DFT results

rev-vdW-DF2 run on Mo4SnS6Se4 (P3m1), at 0.5 GPa finished: atomic volume = 19 A^3/atom
PBEsol run on orthorhombic HfGeW2Si2 (No. 38) finished: atomic volume = 15 A^3/atom
r2SCAN+D3(BJ) run on PtS2 (R-3m), at 6 GPa finished: atomic volume = 20 A^3/atom [experiment: PtS2 (P-3m1) at ambient pressure: volume 18.26 Å³/atom (diffraction)]
LDA run on tetragonal CaFePtSi2 (No. 119) finished: atomic volume = 15 A^3/atom
r2SCAN+D3(BJ) run on monoclinic Sn2ZrS4Se2 (No. 12) finished: atomic volume = 24 A^3/atom
MACE-MPA-0 (machine-learned potential) run on hexagonal TaMoIr6 (No. 187) finished: atomic volume = 15 A^3/atom
r2SCAN run on Y2S2Se (C2/m) finished: atomic volume = 27 A^3/atom
PET-OMat-S (machine-learned potential) run on triclinic ordered Hg0.5Zn0.5Se0.125S0.125Te0.75 (No. 1), +3.6% biaxial strain in the (001) plane finished: atomic volume = 32 A^3/atom
PBEsol run on trigonal AuAgPd6In4 (No. 156) finished: atomic volume = 17 A^3/atom
PBEsol run on Ni2AuSn4 (R-3m), +1.2% biaxial strain in the (11-20) plane finished: atomic volume = 20 A^3/atom
MACE-MPA-0 (machine-learned potential) run on tetragonal SrMnP (No. 129) finished: atomic volume = 22 A^3/atom
LDA run on cubic LiTaPtZn (No. 216) finished: atomic volume = 14 A^3/atom
rVV10 run on monoclinic ordered SiS0.5Se1.5 (No. 12), C2/m order with 50% unlike pairs finished: atomic volume = 27 A^3/atom
r2SCAN+rVV10 run on trigonal PbSi4C (No. 156) finished: atomic volume = 19 A^3/atom
SevenNet-0 (machine-learned potential) run on Pb2CdSeO6 (Fm-3m) finished: atomic volume = 14 A^3/atom
HSE06+D3 run on C8H4N2S2 (P21/c), at 1.5 GPa finished: atomic volume = 11 A^3/atom [experiment: C8H4N2S2 (P21/c) at ambient pressure: volume 11.69 Å³/atom (153 K, diffraction)]
r2SCAN run on orthorhombic AlIn2Sb3 (No. 44), +1% uniaxial strain along [100] finished: atomic volume = 27 A^3/atom
PBEsol run on monoclinic V2Au (No. 12), +0.5% biaxial strain in the (100) plane finished: atomic volume = 14 A^3/atom
PBEsol run on TaTiCo3Al3 (Pmm2) finished: atomic volume = 13 A^3/atom
PBEsol run on ZrTi2Pt2NiGe3 (P1), P1 order with 56% unlike pairs finished: atomic volume = 17 A^3/atom
r2SCAN run on LuKO2 (R-3m) finished: atomic volume = 18 A^3/atom
r2SCAN run on Zr2CoSi2 (C2/m), +0.75% uniaxial strain along [001] finished: atomic volume = 16 A^3/atom
PET-OMat-S (machine-learned potential) run on rhombohedral Au4Ag3In3Sn2 (No. 160) finished: atomic volume = 24 A^3/atom
SevenNet-0 (machine-learned potential) run on trigonal PtCoNi (No. 156) finished: atomic volume = 13 A^3/atom